* silicon nitride (Si3N4) (No. 176): DFT-r2SCAN formation energy -1.22 eV/atom [expt.: Si3N4 (P63): formation enthalpy = -828 kJ/mol (powder, 298.15 K, fluorine combustion calorimetry)]
* LaLuB2O6 (No. 2), temperature: 300: Boltzmann equation in PET-MAD, on a structure that the potential relaxed and DFT didn't share of the lattice thermal conductivity that is tunnelling between modes at 300 K by the Boltzmann equation in a learned potential 60.28 %, share of the heat-carrying phonons' scattering that is by four-phonon collisions at 300 K by the Boltzmann equation in a learned potential 14.3 %, free path beyond which half of the heat is carried at 300 K by the Boltzmann equation in a learned potential 1.5 nm, lattice thermal conductivity along a at 300 K by the Boltzmann equation in a learned potential 0.95 W/(m K), lattice thermal conductivity along b at 300 K by the Boltzmann equation in a learned potential 0.81 W/(m K), lattice thermal conductivity along c at 300 K by the Boltzmann equation in a learned potential 1.02 W/(m K)
* SrAl3 (Cmcm): DFT-r2SCAN density 2.91 g/cm³, energy above competing phases 9 meV/atom, cohesive energy 3.41 eV/atom, states at Fermi level 0.36 per eV per atom
* zirconium tantalum boride (ZrTaB4) (No. 191): linear response in r2SCAN electron-phonon coupling λ in r2SCAN 0.39
* calcium hafnium nitride (CaHf2N3) (No. 12): DFT-r2SCAN volume 12.3 Å³/atom
* Th6AsS4 (No. 12): DFT-r2SCAN shear modulus 41 GPa, Young's modulus 107 GPa
* Ti3GeO8 (No. 65): r2SCANh calculated least direct gap 2.88 eV, calculated band gap with spin-orbit coupling 2.88 eV, density 4.74 g/cm³, energy above competing phases 34 meV/atom
* arsenic trisulfide (As2S3) (No. 166): DFT-HSE06 calculated least direct gap 1.28 eV [expt.: As2S3 (phase not stated): smallest direct gap = 2.9 eV (single crystal, 10 K, strong direct-transition edge, optical absorption)]
* CaGaO(BO3) (No. 37): r2SCAN, of the electrons alone, at long wavelengths birefringence 0.061, refractive index 1.646
* calcium nickel oxide (CaNi5O10) (No. 12): DFT-r2SCAN volume 11.7 Å³/atom
* K2TaSbO6 (No. 123): G₀W₀@r2SCAN (with r2SCAN's spin-orbit coupling added) calculated least direct gap by G0W0 with spin-orbit coupling 3.54 eV, calculated excess of the least direct gap over the band gap by G0W0 with spin-orbit coupling 0.74 eV
* MgHf2N3 (P63/mmc): DFT-r2SCAN shear modulus 138 GPa, Young's modulus 341 GPa
* RaPbDyTaO6 (No. 14): DFT-r2SCAN (remark: 4f moments left out) magnetic moment 0.00 μB/atom
* copper gold aluminum telluride (CuAuAl2Te4) (No. 82): DFT-r2SCAN formation energy -0.39 eV/atom
* intermetallic SrSn2Bi2 (No. 166): DFT-r2SCAN density 7.15 g/cm³, energy above competing phases 58 meV/atom, cohesive energy 2.92 eV/atom, states at Fermi level 0.037 per eV per atom
* cesium hexafluorotantalate (CsTaF6) (No. 148), temperature: 300: Boltzmann equation in the hybrid HSE06 (remark: relaxed again to a volume 11% larger than its try's) mean width of the phonons, as a share of their frequency, at 300 K by the Boltzmann equation in HSE06 69.19 %
* copper iron indium selenide (CuFe2InSe4) (No. 121), (110) slab: DFT-r2SCAN surface energy 0.40 J/m2
* Cd3Ga2Si2P4S4 (No. 81): DFT-r2SCAN bulk modulus 52 GPa
* nickel dichromate (NiCr2O7) (No. 176), (10-10) slab: r2SCAN+U ionization potential 8.24 eV
* lithium zinc oxide (Li6ZnO4) (No. 137): DFT-r2SCAN volume 8.8 Å³/atom
* intermetallic Hf2Co2SnBi (No. 115): DFT-r2SCAN density 11.61 g/cm³, energy above competing phases 36 meV/atom, cohesive energy 4.94 eV/atom, states at Fermi level 1.01 per eV per atom
* Tl3AsSe3 (R3m): r2SCAN+rVV10 shear modulus 8 GPa, Young's modulus 21 GPa
* strontium lanthanum carbide (Sr4La5C18) (No. 12), (203) slab: DFT-r2SCAN surface energy 0.54 J/m2
* Y4Sb3O12(AsO4) (No. 5), (021) slab: DFT-r2SCAN surface energy 1.22 J/m2